Li3Ti8O16 [P-4m2], +3% uniaxial strain along [001]; CHGNet 0.3.0 (machine-learned potential); volume 11 Å³ per atom
TaW [Cmmm, no. 65], biaxially strained by -1.2% in the (001) plane; EAM (force field); volume 17 Å³ per atom
maricite NaMnPO4 [Pnma], -0.5% biaxial strain in the (100) plane; DFT (PBEsol) (remark: not the ground state); volume 12 Å³ per atom [measured: unstrained NaMnPO4 (Pnma): volume 11.46 Å³/atom (diffraction)]
Ba$_{2}$TiSnO$_{6}$ [P4/mmm, no. 123], biaxially strained by -2% in the (001) plane; rigid-ion Morse (force field); volume 13 Å³ per atom
KMgScN2 [P-4m2], +2.4% uniaxial strain along [001]; PBE+rVV10L; volume 20 Å³ per atom
LaCu$_{2}$In [Fm$\bar{3}$m, no. 225]; DFT-LDA; volume 19 Å³ per atom [measured: volume 20.04 Å³/atom (diffraction)]
K$_{3}$Br$_{2}$I [P$\bar{6}$m2, no. 187]; DFT (PBEsol); volume 38 Å³ per atom
ordered Cd$_{0.2}$Hg$_{0.8}$S [R3m, no. 160]; Stillinger-Weber (force field); volume 25 Å³ per atom
ordered Hg$_{0.25}$Zn$_{0.75}$S [P3m1, no. 156], biaxially strained by -2% in the (10$\bar{1}$0) plane; Stillinger-Weber (force field); volume 21 Å³ per atom
zinc-blende ZnS; DFT (r2SCAN); volume 20 Å³ per atom [measured: volume 19.09 Å³/atom (diffraction)]
MnNiAl [P63/mmc], +1% uniaxial strain along [1-100]; DFT (PBE); volume 13 Å³ per atom
Mg$_{2}$CdSe$_{2}$S [Cmc2$_{1}$, no. 36]; DFT (r2SCAN); volume 26 Å³ per atom